At the PBEsol level, galena (PbS) shows a volume of 25.8 Å³/atom. As measured, it has a volume of 25.98 Å³/atom (200 K, diffraction).

At the rVV10 level, a neutral vacant Sn site (Va_Sn) (site 3 of 3) in orthorhombic CdSn5O6 in Pmm2 (supercell size: 24 atoms, reference: pure elements) shows a defect formation energy of 2.88 eV.

At the PBEsol level, the (11-20) surface of TiHfCN in R3m (4.7 Å film) shows a density of states within about 0.2 eV of the Fermi level of 0.334 states/eV per atom.

At the vdW-DF-cx level, the (100) surface of Cr2Tl in I4/mmm (7.6 Å film) (remark: doubtful: it includes the strain energy of another functional's geometry) shows a surface energy of 1.77 J/m2.

According to PET-OMat-S (machine-learned potential), monoclinic ScAl2B5N8 in Cm has a shear modulus (Hill average) of 114.8 GPa, a Young's modulus (Hill average) of 297.8 GPa, a highest zone-centre vibration of the computed cell of 973.7 cm⁻¹, a Poisson's ratio (Hill average) of 0.297, a longitudinal speed of sound in a polycrystal of 10.78 km/s and a transverse speed of sound in a polycrystal of 5.786 km/s.

According to PBE, a Mg atom occupying an Ag lattice site (Mg_Ag) in tetragonal AgCuIn4 in I422 (1/4 substitution) has a density of states within about 0.4 eV of the Fermi level of 0.403 states/eV per atom.

At the r2SCAN level, Ta substituting for Nb in A15 Nb3Pt in Pm-3n (1 in 24) (remark: doubtful) shows a density of states within about 0.4 eV of the Fermi level of 0.978 states/eV per atom.

According to PBE, cubic ZrOS in P213 has a bulk modulus of 131 GPa.

At the PBE level, the 3R-CaSi2(10-11) surface in R-3m (16.1 Å slab) shows a density of states within about 0.2 eV of the Fermi level of 0.347 states/eV per atom.

At the LDA level, the tetragonal Cu2Al3(101) surface in I4/mmm (5.4 Å slab) shows a computed band gap of 0.00 eV.

According to PBE, hexagonal ZrN in P63/mmc (remark: doubtful) has a mean Fermi velocity of 4.642 10⁵ m/s.

According to PBE+D3, a Ga atom occupying a Si lattice site (Ga_Si) in tetragonal GeSiO4 in I-4 (+2.25% (001) epitaxial strain, dopant fraction 1/4) has a computed widest gap near the Fermi level of 4.147 eV and a computed gap between filled and empty levels of 0.000 eV.

At the PBE level, the (010) surface of Zr3WRu2Si3 in Amm2 (5.9 Å film) shows a surface energy of 2.47 J/m2.

At the PBE level, a S atom occupying a Cl lattice site (S_Cl) in tetragonal LaOCl in P4/nmm (1/8 substitution) shows a substitution energy of 2.95 eV.

At the r2SCAN+rVV10 level, a neutral vacant Mo site (Va_Mo) (site 2 of 2) in trigonal SnMoS2Se2 in P3m1 (supercell size: 36 atoms, reference: pure elements) shows a defect formation energy of 4.84 eV.

At the PBEsol level, tetragonal In4AlAs5 in I-4m2 shows a bulk modulus of 58 GPa.

At the PBE+D3(BJ) level, a neutral vacant Bi site (Va_Bi) (site 3 of 3) in trigonal BiTe in P-3m1 (36-atom supercell, Bi-rich conditions) (remark: doubtful) shows a defect formation energy of 1.77 eV.

At the PBE+D3(BJ) level, a sheet of WMoSe4 in Pmmn (3 layers) shows a cleavage energy of 0.60 J/m2.

At the PBEsol level, a neutral vacant Sn site (Va_Sn) in tetragonal HfSnO4 in P-421m (cell size N_atoms = 48) shows a mean outward shift of the defect site's first shell of neighbours of 0.170 Å and a largest shift of a host atom of 0.251 Å.

According to PBE+D3(BJ), a two-dimensional structure of monoclinic Ga8Se7S in Cm (1 monolayer) (remark: doubtful) has an ionization energy of 5.92 eV.

At the PET-OMat-S (machine-learned potential) level, a neutral Ni antisite on the Pt site (Ni_Pt) in tetragonal Hf2PtNiGe2 in P-4m2 (supercell size: 24 atoms, reference: pure elements) shows a defect formation energy of 0.81 eV.

According to PBE, Se substituting for C in Nb2WCN2 in P3m1 (1 in 4) has a substitution energy of 3.57 eV.

According to LDA, monoclinic In4AlGaP3As3 in Cm has an energy of mixing from In4Ga2P3As3 and In4Al2P3As3 in the P1 structure of -1.692 meV/atom.

According to PBEsol, a Ge atom occupying an Al lattice site (Ge_Al) (next to 6 Al and 6 Zn) in monoclinic Zn2Al5 in C2/m (with 4% germanium) has a density of states within about 0.4 eV of the Fermi level of 0.358 states/eV per atom.